First-principles data

orthorhombic Li₂Ta (space group Cmmm) | PBEsol | density of electronic states g(E) within roughly 0.2 eV on either side of the Fermi level: 0.533 states/eV per atom
δ-VN | r2SCAN | density of electronic states g(E) within roughly 0.2 eV on either side of the Fermi level: 0.813 states/eV per atom | average band velocity magnitude at EF: 4.333 10⁵ m/s | polycrystalline shear modulus in the Voigt-Reuss-Hill approximation: 175.8 GPa | Hill-averaged Young's modulus: 449.2 GPa | elastic modulus C11: 653.2 GPa | elastic modulus C12: 178.1 GPa [observed: shear modulus 142 GPa (NaCl type), Young's modulus 380 GPa (cubic, 298 K); VN (Fm-3m): C11 533 GPa (film, line-focus acoustic microscopy); VN (cubic, Fm-3m): C12 121 GPa (epitaxial single-crystal film on MgO(001), 1.2 um thick, SAW velocity directional variation)]